Simulation summary

| Compound | Symmetry | System | measured | Functional | Remark | Result |
|---|---|---|---|---|---|---|
| AlInP2 on SiGe at −1% strain, cation first | - | - | - | DFT-PBEsol | - | magnitude of the barrier-layer strain εb 3.09 % |
| beryllium-doped GaAs containing 50 mol% GaP, with a dopant concentration of 10^17.1 cm⁻³, after growth in 10^−3.5 bar of hydrogen at 480 °C and anion share 0.6 followed by annealing at 350 °C | - | - | - | Our DFT code (r2SCAN) | an upper limit | log10 of the compensating charge concentration in cm⁻³ 12 |
| Cu₂O with 10^18 nitrogen dopant atoms per cubic centimetre, synthesized at 950 °C with the anion share set to 1 | - | - | - | Our DFT code (r2SCAN) | in holes, at the solubility limit | log10 doping limit (cm⁻³) 20.35 |
| GaSb grown in a hydrogen ambient (10^−2.5 bar, 700 °C, anion share 0.5) with Zn at a doping level of 10^19.7 cm⁻³ and given a post-growth anneal at 375 °C | - | - | - | Our DFT code (r2SCAN) | in holes, at the solubility limit | log10 doping limit (cm⁻³) 20.72 |
| Ge:Ga (N_Ga = 10^19.92 cm⁻³, T_growth = 900 °C) | - | - | - | VASP (PBEsol) | - | base-10 logarithm of the hole concentration per cm³ 19.92; log10 of the solid solubility limit in atoms/cm³ 20.96; chemical potential excess over saturation -0.765 eV |
| CsCl-type iron rhodium | - | - | volume = 13.41 Å³/atom (diffraction) | DFT (r2SCAN) | - | atomic volume 13.4 Å³/atom |
| ThRu₃Si₂ | P6/mmm | - | - | r2SCAN+rVV10 | - | density ρ 10.08 g/cm³; decomposition energy (negative if stable) 58 meV per atom; E_coh per atom 6.79 eV per atom; density of states at the Fermi level 0.52 per eV per atom |
| (0001)-oriented Hf₄CS surface | P6₃/mmc | alternative slab cut | - | DFT (r2SCAN) | - | specific surface energy 2.09 J/m² |